DFT results

When Co3IrSi4 [R3] is calculated with MACE-MPA-0 (machine-learned potential), the bulk modulus is 252 GPa.
When tetragonal lanthanum oxychloride [P4/nmm] (-1.5% biaxial strain parallel to (001)) is calculated with PBE, the lattice constant a is 4.067 Å, the lattice constant c is 7.128 Å, the density is 5.360 g/cm³, the mean distance to the nearest neighbour is 2.651 Å, the shortest distance from O to its first shell of neighbours is 2.382 Å and the longest distance from O to its first shell of neighbours is 2.382 Å. Experimentally, unstrained LaOCl (P4/nmm) has a density of 5.41 g/cm³. Experimentally, unstrained LaOCl (PbFCl type, P4/nmm) has a = 4.113, c = 6.871 Å (X-ray diffraction).
We ran SevenNet-l3i5 (machine-learned potential) on rhombohedral NiPd [R-3m] (uniaxially strained by -0.5% along [11-20]) and found that its energy relative to the unstrained cell is 0.170 meV/atom and its uniaxial stress, positive in tension is -0.823 GPa.
We ran LDA (VWN) on MoN [P63/mmc] (-0.8% biaxial strain in the (0001) plane) and found that its density of states within about 0.2 eV of the Fermi level is 0.380 states/eV per atom.
When A-type lanthanum(III) oxide is calculated with r2SCAN, the volume is 16.4 Å³ per atom. In experiments on La2O3 (Ia-3), the volume is 18.62 Å³/atom (diffraction).
When ZnZrI6 [R3] is calculated with LDA (remark: without LO-TO splitting), the top optical phonon is 202 cm⁻¹.
When orthorhombic Co5IrNb2 [Amm2] is calculated with PBE, the density of states within about 0.2 eV of the Fermi level is 0.863 states/eV per atom.
When orthorhombic W3V [Cmmm] (under biaxial strain of +2.4% in the (010) plane, other dimensions fixed) is calculated with PET-OMAD-S (machine-learned potential) (remark: without LO-TO splitting), the top optical phonon is 242 cm⁻¹.
When monoclinic ordered Sn0.5Si0.5O2 [P2] is calculated with HSE06@PBE, the calculated band gap is 4.52 eV.
When tetragonal Co8NbTi3 [P-4m2] (uniaxially strained by -1% along [110]) is calculated with PBEsol, the lattice constant a is 4.628 Å, the lattice constant c is 6.589 Å, the density is 8.331 g/cm³, the mean distance to the nearest neighbour is 2.436 Å, the shortest distance from Ti to its first shell of neighbours is 2.694 Å and the longest distance from Ti to its first shell of neighbours is 2.859 Å.
We ran PBE on monoclinic K2Ge2Se5 [C2/c] (remark: doubtful: it includes the strain energy of another functional's geometry) and found that its energy of formation is -0.63 eV per atom.
When La-123 (La-123) (-2% biaxial strain parallel to (001)) is calculated with PBEsol (remark: doubtful), the energy relative to the unstrained cell is 10.60 meV/atom and the mean in-plane stress, positive in tension is -6.088 GPa.
When orthorhombic CuHgO [Cmme] (in the unit cell of InCuO) is calculated with PBEsol, the density of states within about 0.2 eV of the Fermi level is 0.382 states/eV per atom.
When trigonal Ga2S2Se [P-3m1] is calculated with PBE+D3(BJ), the volume is 22.7 Å³ per atom.
When MnNiAsBr [P3m1] (at 12 GPa) is calculated with PET-OMat-S (machine-learned potential), the volume is 15.0 Å³ per atom.
We ran PBE+U on W2MoO9 [Cmmm] (remark: doubtful) and found that its mean electron mass is 0.25 electron masses.
We ran PBEsol on bromellite (beryllia) (+2.4% biaxial strain parallel to (10-10)) and found that its calculated band gap is 6.97 eV. In the lab, unstrained BeO (wurtzite, P63mc) shows a band gap of 10.6 eV.
When rhombohedral ordered In0.5Ga0.5AlO3 [R3] is calculated with PBEsol, the lattice constant a is 5.021 Å, the lattice constant c is 13.34 Å, the density is 5.720 g/cm³ and the mean distance to the nearest neighbour is 1.911 Å.
We ran PBE on SnGeSb4Se8 [Cm] and found that its shortest distance from Sb to its first shell of neighbours is 2.630 Å and its longest distance from Sb to its first shell of neighbours is 3.422 Å.
We ran optB88-vdW on tetragonal ordered Hf0.5Zr0.5O2 [I4_1/a] (uniaxially strained by +1.6% along [001]) and found that its mean electron mass is 0.89 electron masses.
When TaVNb2O10 [P1] (-4.5% biaxial strain in the (010) plane) is calculated with PBE, the energy relative to the unstrained cell is 37.63 meV/atom and the mean in-plane stress, positive in tension is -9.151 GPa.
When orthorhombic HfSr3F10 [Pmmm] is calculated with AM05 (remark: doubtful), the mean electron mass is 8.00 electron masses.
We ran PBEsol on Li3As [P63/mmc] and found that its density is 2.486 g/cm³, its lattice constant a is 4.357 Å, its lattice constant c is 7.778 Å and its mean distance from the As site to its 11 nearest neighbours is 2.700 Å. Measurements on it find a density of 2.42 g/cm³ (hexagonal, calculated from crystal structure) and a = 4.387, c = 7.81 Å (Na3As type).
We ran PBE on monoclinic Sn2Co2MgS2 [C2/m] and found that its shortest distance from Sn to its first shell of neighbours is 2.749 Å and its longest distance from Sn to its first shell of neighbours is 3.027 Å.